{"compound": "1T-palladium ditelluride", "system": "uniaxial strain ∥ [0001]: -2.25%", "method": "TM", "volume [Å³/atom]": 23.8, "experiment": "unstrained PdTe2 (P-3m1): volume 23.90 Å³/atom (113 K, diffraction)"}
{"compound": "trigonal Al₃AsSb₂", "space_group": "P3m1, no. 156", "method": "DFT-PBEsol", "volume [Å³/atom]": 27.1}
{"compound": "BaAsF", "space_group": "Cmcm", "system": "-1% biaxial strain in the (001) plane", "method": "DFT (r2SCAN)", "volume [Å³/atom]": 23.6}
{"compound": "tetragonal CsNaS", "space_group": "P4/nmm, no. 129", "method": "PET-OMAD-S (machine-learned potential)", "volume [Å³/atom]": 29.3, "experiment": "volume 30.43 Å³/atom (diffraction)"}
{"compound": "Ge4As7N", "space_group": "R3", "method": "r2SCAN+rVV10", "volume [Å³/atom]": 19.0}
{"compound": "monoclinic PbSi₇", "space_group": "Cm, no. 8", "method": "PET-OMat-S (machine-learned potential)", "volume [Å³/atom]": 22.5}
{"compound": "monoclinic ordered LaPtI₀.₂₅Br₀.₇₅", "space_group": "Cm, no. 8", "method": "rVV10", "volume [Å³/atom]": 31.0}
{"compound": "Cd4ZnSeTe4", "space_group": "I-4m2", "method": "PET-OMAD-S (machine-learned potential)", "volume [Å³/atom]": 31.7}
{"compound": "ZnCdHgAsI3", "space_group": "Pm", "method": "BEEF-vdW", "volume [Å³/atom]": 39.5}
{"compound": "trigonal ZrSn₂SSe₅", "space_group": "P3m1, no. 156", "method": "r2SCAN+rVV10", "volume [Å³/atom]": 25.6}
{"compound": "cubic Ni₂CuIn", "space_group": "Fm3̄m, no. 225", "method": "SevenNet-0 (machine-learned potential)", "volume [Å³/atom]": 13.3}
{"compound": "orthorhombic SrZn₂AlGe", "space_group": "Fmm2, no. 42", "method": "vdW-DF3-opt2", "volume [Å³/atom]": 20.1}
{"compound": "cubic MgHfRuRh", "space_group": "F4̄3m, no. 216", "method": "PET-MAD-S 1.6 (machine-learned potential)", "volume [Å³/atom]": 15.7}
{"compound": "SnGe3Pb6", "space_group": "I-4m2", "method": "HISS", "volume [Å³/atom]": 34.2}
{"compound": "monoclinic Nb₁₀CoIr", "space_group": "C2/m, no. 12", "method": "hybrid DFT (HSE06)", "volume [Å³/atom]": 16.8}
{"compound": "monoclinic AuNCO", "space_group": "P2₁/m, no. 11", "method": "HSE06+D3", "volume [Å³/atom]": 16.7}
{"compound": "rhombohedral NaTlI₂", "space_group": "R3m, no. 160", "method": "DFT (LDA)", "volume [Å³/atom]": 35.1}
{"compound": "monoclinic ordered Mg₀.₂₅Zn₀.₇₅Se₀.₅Te₀.₅", "space_group": "Cm, no. 8", "method": "DFT (r2SCAN)", "volume [Å³/atom]": 26.6}
{"compound": "InAl2P2Sb", "space_group": "Imm2", "method": "revPBE0", "volume [Å³/atom]": 25.0}
{"compound": "Hg2Zn3S5", "space_group": "R3m", "system": "+1% uniaxial strain along [11-20]", "method": "hybrid DFT (HSE06)", "volume [Å³/atom]": 22.3}
{"compound": "orthorhombic Ca₂Au", "space_group": "Cmce, no. 64", "system": "uniaxial strain ∥ [100]: -0.5%", "method": "hybrid DFT (HSE06)", "volume [Å³/atom]": 34.6}
{"compound": "rhombohedral TiFeCo₃Au", "space_group": "R3m, no. 160", "method": "DFT-PBEsol", "remark": "doubtful", "volume [Å³/atom]": 12.3}
{"compound": "trigonal PdPt₂In₃", "space_group": "P3̄m1, no. 164", "method": "PET-OMAD-S (machine-learned potential)", "volume [Å³/atom]": 17.4}
{"compound": "trigonal MgHg₅S₂Te₄", "space_group": "P3m1, no. 156", "system": "at a pressure of 6 GPa", "method": "DFT (r2SCAN)", "volume [Å³/atom]": 28.6}
{"compound": "tetragonal BaCuGa", "space_group": "P4/nmm, no. 129", "method": "vdW-DF-C09", "volume [Å³/atom]": 25.0}
{"compound": "Mn4Pd3Ni", "space_group": "P4/mmm", "method": "HISS", "volume [Å³/atom]": 15.1}
{"compound": "monoclinic LaBi₂As", "space_group": "C2/m, no. 12", "method": "DFT-PBEsol", "volume [Å³/atom]": 27.2}
{"compound": "tetragonal InB₃P₂Sb₂", "space_group": "P4̄m2, no. 115", "method": "DFT-PBEsol", "volume [Å³/atom]": 17.7}
{"compound": "hexagonal LaCu₂Ga₃", "space_group": "P6/mmm, no. 191", "system": "-0.8% (101̄0) biaxial strain", "method": "DFT (r2SCAN)", "volume [Å³/atom]": 17.1}
{"compound": "rhombohedral TiTa₂Nb₃C₃", "space_group": "R3, no. 146", "method": "MACE-MPA-0 (machine-learned potential)", "volume [Å³/atom]": 13.8}
{"compound": "orthorhombic SrPd", "space_group": "Cmcm, no. 63", "method": "SG4", "volume [Å³/atom]": 26.5}
{"compound": "triclinic Sc₄Ir", "space_group": "P1̄, no. 2", "method": "DFT-PBEsol", "volume [Å³/atom]": 20.8}